Calculated properties

PBEsol predicts that ordered In0.5Al0.5P0.5Sb0.5 [R3m] has a volume of 27.2 Å³ per atom.
Experimentally, AlPO4 (P3221) has a volume of 12.88 Å³/atom (298 K, diffraction). SOGGA11 predicts that CrVO4-type AlPO4 has a volume of 10.2 Å³ per atom.